Computed values

HSE06 run on LuScN2 (P4/mmm) finished: ΔHf = -1.92 eV/atom
r2SCAN run on CaAu2Si2 (I4/mmm) finished: ΔHf = -0.51 eV/atom
HSE06 run on Rb2GeF6 (P-3m1) finished: ΔHf = -2.87 eV/atom
r2SCAN run on CaRhBi (F-43m) finished: ΔHf = -0.52 eV/atom
r²SCAN+rVV10 run on rhombohedral SnIn₄ (No. 166) finished: ΔHf = 0.05 eV/atom
r2SCAN run on CaPb2F6 (P-3m1) finished: ΔHf = -3.10 eV/atom
PBEsol run on tetragonal Sr₃Li₃H₇I₂ (No. 99) finished: ΔHf = -0.70 eV/atom
HSE06 run on orthorhombic P₂O₃ (No. 43) finished: ΔHf = -1.58 eV/atom [measured: P4O6 (P21/m): formation enthalpy -1600 kJ/mol (bomb combustion calorimetry)]
r²SCAN+rVV10 run on In3Te4I (Cm) finished: ΔHf = -0.45 eV/atom
HSE06 run on monoclinic PtHgS₂ (No. 12) finished: ΔHf = -0.40 eV/atom
r2SCAN run on LaNiAsN (P4/nmm) finished: ΔHf = -0.82 eV/atom
HSE06 run on cubic AgBa₂Sb (No. 225) finished: ΔHf = -0.83 eV/atom
r2SCAN run on tetragonal GaIr₅Sc₂B₂ (No. 127) finished: ΔHf = -0.91 eV/atom
r2SCAN run on orthorhombic Al₃Cr₈B₆ (No. 65) finished: ΔHf = -0.33 eV/atom
r²SCAN+rVV10 run on tetragonal Ag₂NaSbTe₄ (No. 123) finished: ΔHf = -0.18 eV/atom
r2SCAN run on orthorhombic Co₃SiP₅ (No. 31) finished: ΔHf = -0.43 eV/atom
r2SCAN run on monoclinic YCaBC₂ (No. 11) finished: ΔHf = -0.46 eV/atom
r²SCAN+rVV10 run on monoclinic Ti₂PbCaO₆ (No. 6) finished: ΔHf = -3.03 eV/atom
r2SCAN run on BaY2F8 (C2/m) finished: ΔHf = -4.43 eV/atom
r2SCAN run on orthorhombic Zn₃Y (No. 62) finished: ΔHf = -0.41 eV/atom [measured: formation enthalpy -158.2 kJ/mol (powder, 298 K, zinc vapour pressure by dew point)]
r²SCANh run on triclinic Al₃In₃Si₅O₁₆ (No. 1) finished: ΔHf = -2.76 eV/atom
r2SCAN run on M'-fergusonite TaHoO₄ finished: ΔHf = -3.59 eV/atom
r2SCAN run on rhombohedral InErTe₂ (No. 166) finished: ΔHf = -1.13 eV/atom
HSE06 run on tetragonal GaAg₂Te₂I (No. 119) finished: ΔHf = -0.38 eV/atom
r2SCAN run on monoclinic WHgO₄ (No. 15) finished: ΔHf = -1.71 eV/atom [measured: formation enthalpy -937 kJ/mol (298 K)]
r2SCAN run on orthorhombic Re₂PrC₂ (No. 70) finished: ΔHf = -0.03 eV/atom
r2SCAN run on hexagonal Al₂H₃P₃O₉ (No. 176) finished: ΔHf = -2.23 eV/atom
r2SCAN run on cubic NiTe₂ (No. 205) finished: ΔHf = -0.16 eV/atom [measured: NiTe2 (P-3m1): formation enthalpy -21 kcal/mol (298 K)]
r2SCAN run on monoclinic In₂LuF₉ (No. 15) finished: ΔHf = -3.30 eV/atom
r²SCAN+rVV10 run on monoclinic TaO₄Cl (No. 11) finished: ΔHf = -1.65 eV/atom
r²SCAN+rVV10 run on PdGa2Br8 (C2/m) finished: ΔHf = -0.77 eV/atom
PBE run on cubic Sn₃SrSb₄ (No. 221) finished: ΔHf = -0.09 eV/atom